With DFT-PBE, we obtain for Ga₃PAs₂ (P3m1) a Voigt–Reuss–Hill shear modulus of 43.87 GPa, a Young's modulus (Voigt–Reuss–Hill average) of 107.5 GPa, an elastic modulus C11 of 130.9 GPa, an elastic modulus C12 of 36.50 GPa and an elastic modulus C13 of 28.41 GPa.

With DFT (LDA), we obtain for antifluorite Mg2Sn (Fm-3m) (remark: doubtful) a Voigt–Reuss–Hill shear modulus of 32.92 GPa, a Young's modulus (Voigt–Reuss–Hill average) of 80.40 GPa, an elastic modulus C11 of 86.96 GPa, an elastic modulus C12 of 28.60 GPa, an elastic modulus C44 of 35.68 GPa and a Poisson's ratio (Hill) of 0.221. Measurements on it find a shear modulus of 34.2 GPa (single crystal, isotropic average of measured single-crystal elastic constants), a C11 of 82.4 GPa, a C12 of 20.8 GPa (300 K) and a C44 of 36.6 GPa (sound velocities).

Calculations on LiIrAu (Imma) (-3.6% uniaxial deformation along [100]) with PET-OMat-S (machine-learned potential) yield a mean atomic volume of 18 Å³/atom.

Calculations on Pb2Mg3As2O2 (I4/mmm) with DFT-PBEsol yield a cell length a of 4.188 Å, a unit cell dimension c of 18.73 Å, a mass density of 6.765 g/cm^3 and a mean nearest-neighbor separation of 2.460 Å.

With DFT-PBEsol, we obtain for Pd₄S₅F₃ (Imm2) (external pressure of 12 GPa) a mean atomic volume of 15 Å³/atom.

Calculations on PX-phase PbTiO₃ ((001)-plane biaxial strain: -3%) with DFT-PBE yield a cell length a of 12.30 Å, a unit cell dimension c of 3.860 Å, a mass density of 6.894 g/cm^3, a mean nearest-neighbor separation of 1.929 Å, a smallest first-neighbour distance of oxygen of 1.777 Å and a longest O–X distance (X = first-shell neighbor) of 1.985 Å. Experiment gives unstrained PbTiO3 (I4/m) a = 12.385, c = 3.82 Å (293 K, synchrotron powder diffraction). Experiment gives unstrained PbTiO3 (P4mm) a density of 7.72 g/cm³ (ceramic).

Calculations on KCuH₂Te₂ (Pm) with r²SCANh yield a calculated direct band gap of 1.835 eV.

Calculations on ZrHf₄N₅ (R-3m) with DFT-PBE yield a mass density of 12.36 g/cm^3, a mean nearest-neighbor separation of 2.261 Å, a cell length a of 3.215 Å, a unit cell dimension c of 39.41 Å and a ⟨dNN⟩ (Hf site, 6-fold coordination) of 2.264 Å.

With PET-MAD-S 1.6 (machine-learned potential), we obtain for a free-standing 2D crystal of ScGe₂SbS₅ (ε_biax = +1% in plane) a strain energy of 1.385 meV/atom and an average in-plane stress (tensile positive) of 1.552 N/m.

Calculations on FeNi₂O₄ (Fd-3m) ((001)-plane biaxial strain: -2.25%) with DFT-PBEsol (remark: doubtful) yield a density of states within about 0.4 eV of the Fermi energy of 0.740 states/eV per atom, a strain energy of 4.790 meV/atom and a mean in-plane normal stress in the tension-positive convention of -4.126 GPa.

With DFT (LDA), we obtain for CaPbTe2 (P4/mmm) (+2.4% biaxial strain in the (001) plane) a mean atomic volume of 33 Å³/atom.

With DFT-PBE, we obtain for CsPbBr₃ (I4/mcm) a cell length a of 8.325 Å, a unit cell dimension c of 12.15 Å, a mass density of 4.574 g/cm^3 and a mean nearest-neighbor separation of 3.178 Å. As measured, CsPbBr3 (orthorhombic, Pnma) has a density of 4.86 g/cm³.

With DFT-PBEsol, we obtain for GaIn₄P₄As (R3m) a formation energy from the elements of -0.2 eV per atom.

Calculations on InGa₃O₆ (Cm) with PBEsol+D3(BJ) yield a mean atomic volume of 11 Å³/atom.

Calculations on Ni4GeSi3 (R3) with PW91 yield a calculated band gap of 0.0 eV.

Calculations on a free-standing 2D crystal of NiIBr (ε_biax = +4% in plane) with DFT-PBE yield a largest single-site spin moment (m_max) of 1.350 Bohr magnetons, a strain energy of 22.13 meV/atom and an average in-plane stress (tensile positive) of 1.893 N/m.